We ran DFT-PBEsol on cubic W-Ni compound WNi7 in Fm-3m, no. 225 (uniaxial strain ∥ [111]: +0.8%) and found that its calculated VBM–CBM gap is 0.00 eV.
When tetragonal rubidium manganese fluoride Rb2MnF5 in P4/mmm, no. 123 is calculated with DFT-HSE06, the largest local magnetic moment (spin contribution) is 3.766 Bohr magnetons. In the lab, it shows an ordered moment of 3.3 μB (for Mn, neutron powder diffraction).
We ran SevenNet-0 (machine-learned potential) on tetragonal Ba-Mg-Ag compound BaMg2Ag4 in I4/mmm, no. 139 and found that its B0 is 47 GPa.
When YTaO4 in P-4m2 is calculated with DFT-PBEsol, the hole eff. mass (directional harmonic avg.) is 1.330 m_e.
We ran B1WC on hexagonal scandia in P63mc, no. 186 (12 GPa) and found that its calculated smallest valence-to-conduction band gap at the same k-point is 3.199 eV and its 50th-percentile optical transition energy is 8.703 eV. In the lab, Sc2O3 (Ia-3) at ambient pressure shows a band gap of 5.7 eV.
We ran DFT (LDA) on monoclinic MnPdSeS3 in Cm, no. 8 and found that its largest local magnetic moment (spin contribution) is 2.643 Bohr magnetons.
We ran DFT-r2SCAN on tetragonal calcium iridium cadmium silicide Ca2Ir4CdSi3 in P-4m2, no. 115 and found that its B0 is 155 GPa.
When trigonal molybdenum chromium aluminum carbide Mo3CrAl2C2 in P3m1, no. 156 (+6.75% [1-100]/[11-20] shear strain) is calculated with DFT-PBEsol, the index of refraction at 589 nm is 3.240, the index of refraction at 193 nm is 2.006 and the imaginary part of the refractive index at 193 nm is 2.844.
We ran optB88-vdW on trigonal Co-Ni-Cu compound CoNiCu in P3m1, no. 156 (4 GPa) and found that its near-Fermi-level density of states (DOS, window half-width ≈ 0.2 eV) is 1.025 states/eV per atom, its Fermi-surface average of vF is 3.074 10⁵ m/s, its spin polarisation near the Fermi level is -66.18 % and its largest local magnetic moment (spin contribution) is 1.488 Bohr magnetons.
We ran PBEsol+DMFT on cubic Mg-Zr-Ir-Co compound MgZrIrCo in F-43m, no. 216 and found that its maximum PM-phase persistent d-shell moment is 0.231 Bohr magnetons, its largest instantaneous d-shell magnetic moment is 1.430 Bohr magnetons and its m*/m_band is 1.446.
When monoclinic strontium zirconium titanium oxide SrZrTi2O7 in C2, no. 5 is calculated with DFT-HSE06, the V/N is 14.7 Å³ per atom.
When tetragonal rubidium indium hydride Rb2InH5 in P4/mmm, no. 123 is calculated with DFT (LDA) (remark: without LO-TO splitting), the highest optical phonon frequency at Γ is 1366 1/cm.
We ran vdW-DF-cx on triclinic C9H3BCl4F2N2 in P-1, no. 2 (3 GPa) and found that its calculated smallest valence-to-conduction band gap at the same k-point is 1.435 eV.
We ran DFT-r2SCAN on orthorhombic Hf4Fe4Cu2Rh2AlIn3 in Fmm2, no. 42 (remark: not the ground state) and found that its V/N is 15.8 Å³ per atom.
When orthorhombic Pt-Li-Cu compound Pt7LiCu4 in Pmm2, no. 25 is calculated with rVV10 (remark: doubtful: it includes the strain energy of another functional's geometry), the ΔEf is -0.13 eV atom⁻¹.
We ran DFT-r2SCAN on trigonal scandium silver sulfide ScAgS2 in P3m1, no. 156 and found that its ΔEf is -1.45 eV atom⁻¹.
When orthorhombic silver tin bismuth telluride Ag2SnBiTe4 in Imma, no. 74 (Imma ordering, 62% unlike pairs) is calculated with r2SCAN-L, the near-Fermi-level density of states (DOS, window half-width ≈ 0.4 eV) is 0.413 states/eV per atom.
We ran DFT (LDA) on Si5Ge3C2 in Cm (at 9 GPa) and found that its calculated VBM–CBM gap is 0.00 eV.
When rhombohedral Cu-In-Sn-Bi compound Cu3InSnBi in R3, no. 146 is calculated with DFT-r2SCAN, the volumetric mass density is 8.805 g cm⁻³, the mean nearest-neighbor separation is 2.666 Å, the lattice constant a is 6.144 Å, the lattice constant c is 10.96 Å and the ⟨dNN⟩ (Cu site, 8-fold coordination) is 2.754 Å.
When Fe6Pt5Ni in Immm (+1% biaxial strain in the (100) plane) is calculated with DFT-PBEsol, the V/N is 13.1 Å³ per atom.
When orthorhombic Fe-Ga compound Fe13Ga3 in Amm2, no. 38 (5 GPa) is calculated with DFT-PBEsol, the near-Fermi-level density of states (DOS, window half-width ≈ 0.4 eV) is 0.920 states/eV per atom, the spin polarisation near the Fermi level is -14.42 % and the largest local magnetic moment (spin contribution) is 2.305 Bohr magnetons.
We ran DFT-PBEsol on orthorhombic potassium barium bismuth oxide KBa2BiO5 in Immm, no. 71 and found that its VRH shear modulus G is 25.81 GPa, its E_VRH is 69.50 GPa, its Poisson's ratio (Hill) is 0.346, its aggregate compressional wave velocity VP is 4.278 km/s and its speed of sound (shear waves, polycrystal) is 2.075 km/s.
When tetragonal RbKH2I4 in I422, no. 97 (uniaxial strain ∥ [100]: +1.5%) is calculated with DFT-HSE06, the V/N is 38.0 Å³ per atom.
When Ni3B2 in Immm (+1% uniaxial strain along [001]) is calculated with DFT-r2SCAN, the lattice constant a is 3.027 Å, the b-axis length is 4.418 Å, the lattice constant c is 6.311 Å, the volumetric mass density is 7.779 g cm⁻³, the mean nearest-neighbor separation is 1.964 Å and the minimum first-shell distance around Ni is 2.013 Å. As measured, unstrained Ni3B2 (phase not stated) has a density of 7.5 g/cm³ (pycnometric).
We ran PBEsol+DMFT on TiCoCu4 in F-43m (on the lattice of ZrCoCu4) and found that its maximum PM-phase persistent d-shell moment is 0.870 Bohr magnetons, its largest instantaneous d-shell magnetic moment is 1.687 Bohr magnetons and its m*/m_band is 1.739.
We ran DFT (LDA) on chalcopyrite AGSe in I-42d, no. 122 (+1.5% [110]/[001] shear strain) (remark: doubtful: the gap is so narrow that the bands may be inverted) and found that its conduction-band effective mass is 0.04 m_e.
We ran MACE-MPA-0 (machine-learned potential) on triclinic lead cadmium tin selenide Pb2Cd2SnSe5 in P1, no. 1 and found that its energy relative to the ordered C2/m structure is -4.933 meV/atom.
We ran DFT-PBEsol on rhombohedral Ta5C4N in R-3m, no. 166 (remark: without LO-TO splitting) and found that its highest optical phonon frequency at Γ is 687 1/cm.
We ran rVV10 on C2H8MnN2O4Te2 in P21/c (at 8 GPa) and found that its largest local magnetic moment (spin contribution) is 4.081 Bohr magnetons.
When B20 iron monosilicide (uniaxial strain ∥ [110]: +1.5%) is calculated with AK13, the calculated VBM–CBM gap is 0.28 eV. Experiment gives unstrained FeSi (cubic, P213) a band gap of 0.06 eV (approximate, below 100 K; gap closes at higher temperature).
We ran DFT-r2SCAN on monoclinic Hf-Ta-W compound HfTa2W8 in C2/m, no. 12 (uniaxial strain ∥ [001]: -0.75%) and found that its near-Fermi-level density of states (DOS, window half-width ≈ 0.4 eV) is 0.504 states/eV per atom, its strain energy is 0.864 meV/atom and its uniaxial stress (tension positive) is -2.116 GPa.
When tetragonal silver aluminum sulfide AgAl2S4 in P-42m, no. 111 (under biaxial strain of +0.5% in the (001) plane) is calculated with N12, the V/N is 21.5 Å³ per atom.